Nb₂WHfO₈ (Pmmm) was studied in GGA-PBE, where its volume equals 12.2 Å³/atom.

Within GGA-PBEsol, A15 AuV₃ is found to have a volume of 14.0 Å³/atom. Measurements on AuV3 (Pm-3m) find a volume of 15.57 Å³/atom (diffraction).